Q: What does DFT-LDA give for tetragonal GeSi₂ [I4/mmm, #139]?
A: The V/N is 15.9 Å³/atom.

Q: What does r2SCAN+rVV10 give for willemite-II Si₃N₄?
A: The calculated bandgap is 4.68 eV.
Experimentally, Si3N4 (amorphous) has a band gap of 5.0 eV (approximate value).

Task: estimate the DFT-LDA result for ScAl3O6 [R3] (-1.5% biaxial strain in the (0001) plane) (remark: doubtful).
Answer: orientationally averaged effective hole mass (harmonic average) 2.843 m_e

Q: What does PET-OMAD-S (machine-learned potential) give for Al2Au [I4/mcm] (+2.25% biaxial strain in the (110) plane)?
A: The E(ε) − E(0) is 4.571 meV atom⁻¹ and the average in-plane stress (tensile positive) is 1.634 GPa.

Task: estimate the SevenNet-0 (machine-learned potential) result for orthorhombic InS [Pnnm, #58] (+1.5% shear strain between [100] and [001]) (remark: doubtful: it relaxed to a cell whose proportions differ from the given one's by over 8%).
Answer: E(ε) − E(0) 0.184 meV atom⁻¹ and shear stress component 0.142 GPa

Q: What does WC give for monoclinic AuCoAs₄ [C2/m, #12]?
A: The DOS near E_F (about ±0.2 eV) is 0.538 states/eV per atom.

Task: estimate the HSE06@PBE result for monoclinic GeSiO₄ [P2₁, #4] (-1.5% biaxial strain in the (001) plane, other dimensions held).
Answer: calculated minimum vertical band gap 6.110 eV

Q: What does PET-OMat-S (machine-learned potential) give for Na3SrYSe4 [P-43m]?
A: The G_VRH is 8.85 GPa, the E_Hill is 24.19 GPa, the elastic stiffness coefficient c11 is 43.05 GPa, the elastic stiffness coefficient c12 is 24.02 GPa, the elastic stiffness coefficient c44 is 8.43 GPa and the Hill-averaged Poisson ratio is 0.367.

Q: What does DFT-LDA give for tetragonal YLaN₂ [P4/mmm, #123]?
A: The V/N is 16.1 Å³/atom.

Task: estimate the MACE-MPA-0 (machine-learned potential) result for tetragonal Al₂Ga₂AsSb₃ [P-4m2, #115] (remark: without LO-TO splitting).
Answer: highest-frequency Γ mode without LO–TO splitting 298 cm-1

Q: What does HSE03 give for AlScO3 [Pnma]?
A: The calculated minimum vertical band gap is 4.635 eV.

Q: What does PET-MAD-S 1.6 (machine-learned potential) give for trigonal Si₃Ge₂Sn [P3m1, #156] (+1.5% uniaxial strain along [1-100])?
A: The E(ε) − E(0) is 1.579 meV atom⁻¹ and the σ (uniaxial, tension positive) is 1.506 GPa.

Q: What does PET-OMat-S+D3(BJ) (machine-learned potential) give for 3C-SiC [F-43m]?
A: The V/N is 10.3 Å³/atom.
Experimentally, it has a volume of 10.35 Å³/atom (diffraction).

Task: estimate the non-SCC DFTB (tight binding) result for tetragonal SiO₂ [I-4, #82] (-1.5% biaxial strain in the (110) plane).
Answer: V/N 14.5 Å³/atom
When unstrained SiO2 (P3221) is measured, the volume is 12.54 Å³/atom (diffraction).

Q: What does DFT (PBEsol) give for AlWCN [P3m1]?
A: The DOS near E_F (about ±0.2 eV) is 0.244 states/eV per atom, the Fermi velocity averaged over the Fermi surface is 4.007 10⁵ m/s, the orientationally averaged unscreened plasma frequency is 3.058 eV, the unscreened plasma energy in the basal plane is 3.055 eV, the Drude plasma frequency for light polarized along c is 3.064 eV and the orientationally averaged ρλ figure of merit is 23.04 10⁻¹⁶ Ω m².

Task: estimate the PW91 result for body-centered cubic Ni.
Answer: total magnetic moment per atom 0.53 μB per atom
Experimentally, Ni (bcc, Im-3m) has a saturation moment per atom of 0.52 μB (film, grown on GaAs(100), thickness up to 3.5 nm).

Task: estimate the DFT (PBEsol) result for P2O5 [Fdd2].
Answer: electron band mass 0.55 m_e

Task: estimate the hybrid DFT (HSE06) result for monoclinic Al₂GaScN₄ [Pm, #6] (+1.6% biaxial strain in the (001) plane, other dimensions held).
Answer: calculated minimum vertical band gap 4.289 eV

Task: estimate the DFT-LDA result for rhombohedral NaNCO [R3m, #160] (+2.4% uniaxial strain along [0001]).
Answer: V/N 13.0 Å³/atom
Experiment gives unstrained NaNCO (R3m) a volume of 13.93 Å³/atom (diffraction).

Task: estimate the DFT (PBE) result for AgBiS2 [R-3m] (on the lattice of AgBiSe2).
Answer: calculated minimum vertical band gap 1.201 eV

Task: estimate the DFT (PBE) result for tetragonal Zn₄RbAs₃ [P4/mmm, #123] (-1.5% biaxial strain in the (001) plane).
Answer: E(ε) − E(0) 2.492 meV atom⁻¹ and average in-plane stress (tensile positive) -1.111 GPa

Task: estimate the DFT (PBEsol) result for cubic Zr₄C₃N [Pm-3m, #221].
Answer: DOS near E_F (about ±0.2 eV) 0.198 states/eV per atom, G_VRH 183.0 GPa, E_Hill 439.8 GPa, elastic stiffness coefficient c11 524.7 GPa, elastic stiffness coefficient c12 105.8 GPa and elastic stiffness coefficient c44 167.3 GPa

Task: estimate the MACE-MPA-0 (machine-learned potential) result for hexagonal BiHgO₂ [P6₃/mmc, #194] (at 1.5 GPa).
Answer: V/N 19.5 Å³/atom

Q: What does RPBE give for rhombohedral RbCsCl₂ [R-3m, #166]?
A: The formation energy per atom is -1.96 eV per atom.

Task: estimate the DFT-LDA result for trigonal In₂ScN₃ [P3m1, #156].
Answer: V/N 14.8 Å³/atom

Q: What does DFT (PBEsol) give for trigonal Al₃P₂As [P3m1, #156]?
A: The orientationally averaged effective hole mass (harmonic average) is 0.307 m_e.

Q: What does WC give for rhombohedral PbSrSe₂ [R-3m, #166]?
A: The calculated minimum vertical band gap is 1.359 eV.

Task: estimate the PET-MAD-S 1.6 (machine-learned potential) result for SnCsBrI₂ perovskite [P4/mmm, #123] (remark: without LO-TO splitting).
Answer: highest-frequency Γ mode without LO–TO splitting 56 cm-1

Task: estimate the HSE06@PBE result for tetragonal SnGeO₂ [P4/nmm, #129] (-1.5% biaxial strain in the (001) plane).
Answer: calculated bandgap 1.58 eV

Task: estimate the DFT (PBEsol) result for NaCuO2 [P4/mmm].
Answer: DOS near E_F (about ±0.2 eV) 0.840 states/eV per atom, Fermi velocity averaged over the Fermi surface 2.582 10⁵ m/s and total energy with respect to the Cmcm structure 237.2 meV atom⁻¹

Task: estimate the DFT (PBE) result for tetragonal Fe₉V₂Ta [P4/mmm, #123].
Answer: maximum site-projected spin moment 2.450 Bohr magnetons

Q: What does PBE+U give for monoclinic VNiK₂F₈ [P2/c, #13]?
A: The V/N is 15.1 Å³/atom.